SrSc2O4 (space group Pnma) | DFT (PBEsol) | volume per atom 12.2 A^3/atom
Ti2Ni3Al (space group P4/mmm) | MS-PBEl | volume per atom 12.9 A^3/atom
TiIr (space group Cmcm) | HSE06 hybrid DFT | volume per atom 14.7 A^3/atom; vs measured: TiIr (P4/mmm): volume = 14.74 Å³/atom (diffraction)
Zn2SnS4 (space group I-42m) | DFT-LDA | volume per atom 20.9 A^3/atom
Ba2Mg4P2SbAs (space group I4mm) | r2SCAN meta-GGA | volume per atom 30.4 A^3/atom
tetragonal Ge3 Mg4 Sr1 (space group P4/mmm) | MS1 | volume per atom 22.8 A^3/atom
Mn2AlB2 MAB phase (space group Cmmm), -2% uniaxial strain along [100] | DFT (PBEsol) | volume per atom 8.8 A^3/atom; vs measured: unstrained Mn2AlB2 (Cmmm): volume = 9.35 Å³/atom (diffraction)
trigonal La2 N3 Zr1 (space group P$\bar{3}$m1) | BLYP | volume per atom 16.5 A^3/atom
PdPt5 (space group C2/m) | r2SCAN meta-GGA | volume per atom 15.2 A^3/atom
TeS (space group P1), -1% biaxial strain in the (001) plane | PET-OMat-S+D3(BJ) (machine-learned potential) | volume per atom 26.1 A^3/atom
orthorhombic Te1 Ti5 (space group Cmmm), external pressure of 8 GPa | PET-OMAD-S (machine-learned potential) | volume per atom 15.9 A^3/atom
ZnV2O4 (space group Fd-3m) | DFT (PBEsol) (remark: not the ground state) | volume per atom 10.3 A^3/atom; vs measured: volume = 10.62 Å³/atom (diffraction)